At the r²SCAN level, MnRh6Zn5 (Cmmm) shows a mass density of 10.36 g/cm³, a ΔE vs. competing phases of -3 meV per atom, a cohesive energy E_c of 4.05 eV per atom and a N(E_F) of 0.54 per eV per atom. According to r²SCAN, NiPdTe (P4/nmm) has a mass density of 9.59 g/cm³, a ΔE vs. competing phases of 100 meV per atom, a cohesive energy E_c of 3.84 eV per atom and a N(E_F) of 0.73 per eV per atom. At the RPBE level, the (001) face of Cu15Zn4In (P4/mmm) (remark: relaxed again to a volume 8% larger than its try's) shows a hydrogen adsorption energy calculated with the RPBE functional of 0.014 eV, an adsorption energy of CO calculated with the RPBE functional of -0.64 eV and an energy of adsorption of H minus that of CO using the Hammer–Hansen–Nørskov revised PBE (RPBE) functional of 0.66 eV. At the HSE level, La8V7MoO32 (P1) shows a calculated energy band gap of 2.05 eV. According to r²SCAN+rVV10, the (0001) surface of AlSiTe3 (P-31m) has an EA (semi-local DFT) of 4.22 eV and an ionization potential (semilocal DFT) of 5.51 eV. At the an optimally tuned hybrid level, scheelite-type ScVO4 (I41/a) shows a calculated energy band gap of 4.16 eV. When ScVO4 (I41/amd) is measured, the optical gap is 3.49 eV (77 K, lowest band of the luminescence excitation spectrum). According to r²SCAN, Th2Zn17 (R-3m) has a volume per atom of 15.9 Å3/atom. Experiment gives it a volume of 16.35 Å³/atom (diffraction). At the r²SCAN+rVV10 level, the (001) surface of BiWSbO6 (C2) (against: GaAs) shows an ionization potential (semilocal DFT) of 6.80 eV and an EA (semi-local DFT) of 5.12 eV. At the HSE level, NaSr7Ag8(AsO4)8 (Cm) shows a volume per atom of 15.1 Å3/atom. According to r²SCAN, PaVO5 (C2/c) has a volume per atom of 17.1 Å3/atom. At the r²SCAN level, Ba3O2Br (P21/m) shows a calculated energy band gap of 0.00 eV. According to r²SCAN+rVV10, the (111) face of Be2Ge2AsP3 (C2) (remark: may be polar) has a surface energy per unit area of 1.38 J/m^2.